Calculated properties

Cd3MgO8Zn4 (Cm, monoclinic) by HSE06+D3(BJ)-ATM => calculated max. energy gap near E_F 2.056 eV, calculated gap between the highest occupied and lowest unoccupied levels 2.056 eV
BiSb2ScTe6, neutral antisite Bi on the Te sublattice (site 5 of 6) in a sheet, 20-atom simulation cell by r2SCAN+rVV10 (remark: doubtful: the moment doesn't fit the electron count, so bands are partly filled on this k-mesh) => calculated max. energy gap near E_F 0.887 eV, calculated gap between the highest occupied and lowest unoccupied levels 0.000 eV
GeO4Si (C2, monoclinic), substitutional N impurity at the O site (site 2 of 5), 1-in-24 replacement by PBE0@PBE (remark: doubtful) => calculated max. energy gap near E_F 3.621 eV
HfO4Ti (P-42_1m, tetragonal) by DFT-PBE => calculated max. energy gap near E_F 2.295 eV, calculated gap between the highest occupied and lowest unoccupied levels 2.295 eV [observed: HfO4Ti (orthorhombic, Pbcn): optical gap 3.42 eV (film, annealed, indirect allowed transition, XPS Hf:Ti 0.38:0.62, optical absorption)]
Cs2CdHgF6 (Fm-3m), neutral Cs vacancy, 30-atom cell by DFT-PBE => calculated max. energy gap near E_F 1.981 eV, calculated gap between the highest occupied and lowest unoccupied levels 0.000 eV
SbScTe3, substitutional Zn impurity at the Sc site in a sheet, 1-in-4 replacement by DFT-PBEsol => calculated max. energy gap near E_F 0.603 eV, calculated gap between the highest occupied and lowest unoccupied levels 0.000 eV
Hf3O8Zr (P2/m, monoclinic), substitutional Cl impurity at the O site (site 3 of 4), 1-in-16 replacement by DFT-PBE (remark: doubtful) => calculated max. energy gap near E_F 2.848 eV
Al4AsP3 (P-4m2, tetragonal), neutral antisite P on the Al sublattice (next to 4 P), biaxial ε_∥ = +1.5% on (001), 32 atoms/cell by DFT-PBE (remark: doubtful) => calculated max. energy gap near E_F 0.435 eV
GeSi5N8 (I-4) by DFT-r2SCAN => calculated max. energy gap near E_F 4.253 eV, calculated gap between the highest occupied and lowest unoccupied levels 4.253 eV
alpha-N4Si3 (P31c, trigonal), substitutional C impurity at the N site (site 4 of 4), 1-in-16 replacement by DFT-PBE => calculated max. energy gap near E_F 3.139 eV, calculated gap between the highest occupied and lowest unoccupied levels 1.272 eV [observed: undoped N4Si3 (P31c): optical gap 5.6 eV (powder, diffuse reflectance edge)]
KCrS2 (R-3m), neutral Cr vacancy, 28-atom cell by DFT-PBE => calculated max. energy gap near E_F 0.839 eV, calculated gap between the highest occupied and lowest unoccupied levels 0.000 eV
MoSe4W (Pmma, orthorhombic), substitutional I impurity at the Se site (next to 2 Mo and 1 W), 1-in-16 replacement by DFT (LDA) => calculated max. energy gap near E_F 0.527 eV, calculated gap between the highest occupied and lowest unoccupied levels 0.000 eV [observed: Mo0.5W0.5Se2 (monolayer, P63/mmc): optical gap 1.65 eV (monolayer, 12 K, photoluminescence)]